Computed values

tetragonal SrAgSCl in P4/nmm, +2.4% uniaxial strain along [001] / PBEsol (remark: without LO-TO splitting) / highest optical phonon frequency at Γ 273 cm-1
trigonal HfZr2NbN4 in P3m1 / PBEsol (remark: without LO-TO splitting) / highest optical phonon frequency at Γ 656 cm-1
GeSi3 in P2/m / HSE06 (remark: without LO-TO splitting) / highest optical phonon frequency at Γ 512 cm-1; vs measured: Si0.75Ge0.25 (diamond-type random alloy, Fd-3m): highest zone-centre phonon = 502 cm⁻¹ (film, 300 K, Raman scattering)
rhombohedral KSr2O6I in R-3 / PBEsol (remark: without LO-TO splitting) / highest optical phonon frequency at Γ 693 cm-1
tetragonal CuAgZnGeS4 in I-4 / PBEsol (remark: without LO-TO splitting) / highest optical phonon frequency at Γ 362 cm-1
triclinic Mg2Zn3CdS2Se4 in P1, -1.5% biaxial strain in the (100) plane / PET-OMat-S (machine-learned potential) (remark: without LO-TO splitting) / highest optical phonon frequency at Γ 345 cm-1
trigonal Ga6PAs5 in P3m1 / PBEsol (remark: without LO-TO splitting) / highest optical phonon frequency at Γ 358 cm-1
Lu2Te3 in P21/m / SevenNet-0 (machine-learned potential) (remark: without LO-TO splitting) / highest optical phonon frequency at Γ 139 cm-1
tetragonal Co2Ni2GeTi in P4mm / r2SCAN (remark: doubtful: it relaxed to a cell whose proportions differ from the given one's by over 8%; without LO-TO splitting) / highest optical phonon frequency at Γ 306 cm-1
rhombohedral Cu3NbSe3Te in R3m / PET-OMAD-S (machine-learned potential) (remark: without LO-TO splitting) / highest optical phonon frequency at Γ 304 cm-1
tetragonal SnGe2SiTe8 in P-4 / PBEsol (remark: without LO-TO splitting) / highest optical phonon frequency at Γ 358 cm-1
CrAu4 in I4/m / r2SCAN (remark: not the ground state; without LO-TO splitting) / highest optical phonon frequency at Γ 174 cm-1
In4GaN2Sb3 in R3m / r2SCAN (remark: without LO-TO splitting) / highest optical phonon frequency at Γ 564 cm-1
monoclinic Mg4NbPN6 in Cm / PBEsol (remark: without LO-TO splitting) / highest optical phonon frequency at Γ 917 cm-1
tetragonal Pb2TiSnO6 in P4mm / PBEsol (remark: without LO-TO splitting) / highest optical phonon frequency at Γ 731 cm-1
rhombohedral Li2TlAsI6 in R-3, -1% uniaxial strain along [0001] / PBEsol (remark: without LO-TO splitting) / highest optical phonon frequency at Γ 249 cm-1
cubic Ta2TiIr in Fm-3m / PBEsol (remark: without LO-TO splitting) / highest optical phonon frequency at Γ 266 cm-1
InGa2Al3As6 in P3m1, on the lattice of InGa2Al3P6 / PBEsol (remark: without LO-TO splitting) / highest optical phonon frequency at Γ 421 cm-1
hexagonal Ca2PtAuP2 in P-6m2, +4.5% biaxial strain in the (001) plane / HSE06 (remark: without LO-TO splitting) / highest optical phonon frequency at Γ 299 cm-1
monoclinic Ge3Se2Te in P2_1/m / MACE-MPA-0 (machine-learned potential) (remark: doubtful: the cell's symmetry or starting geometry may have kept it from a lower structure; without LO-TO splitting) / highest optical phonon frequency at Γ 183 cm-1
trigonal TiMo3S4Te4 in P3m1 / rVV10 (remark: without LO-TO splitting) / highest optical phonon frequency at Γ 401 cm-1
monoclinic SnSe2O6 in P2_1/c, +1.2% biaxial strain in the (100) plane / HSE06 (remark: without LO-TO splitting) / highest optical phonon frequency at Γ 919 cm-1
Si4Ge3Sn in R3m / PET-OMat-S (machine-learned potential) (remark: without LO-TO splitting) / highest optical phonon frequency at Γ 461 cm-1
tetragonal Ni2ZrGe2 in I4/mmm / PBEsol (remark: without LO-TO splitting) / highest optical phonon frequency at Γ 303 cm-1
tetragonal ordered GeAs0.25P0.75 in I4mm, at 6 GPa / PBEsol (remark: without LO-TO splitting) / highest optical phonon frequency at Γ 339 cm-1
monoclinic BaAgAuF6 in C2, +4.5% shear strain between [001] and [010] / SevenNet-l3i5 (machine-learned potential) (remark: without LO-TO splitting) / highest optical phonon frequency at Γ 533 cm-1
tetragonal Ti3Cu2 in I4/mmm / r2SCAN (remark: without LO-TO splitting) / highest optical phonon frequency at Γ 294 cm-1
cubic V3Ag in Pm-3n / PBEsol (remark: without LO-TO splitting) / highest optical phonon frequency at Γ 250 cm-1
orthorhombic SrYPtGa in Amm2 / PET-OMAD-S (machine-learned potential) (remark: without LO-TO splitting) / highest optical phonon frequency at Γ 180 cm-1
tetragonal CoMn3Ni4 in P4/mmm, +0.8% uniaxial strain along [110] / PBEsol (remark: not the ground state; without LO-TO splitting) / highest optical phonon frequency at Γ 285 cm-1
MoPt in Pmma / r2SCAN (remark: without LO-TO splitting) / highest optical phonon frequency at Γ 222 cm-1
Rb4Na2AsP in P-6m2 / PBEsol (remark: without LO-TO splitting) / highest optical phonon frequency at Γ 157 cm-1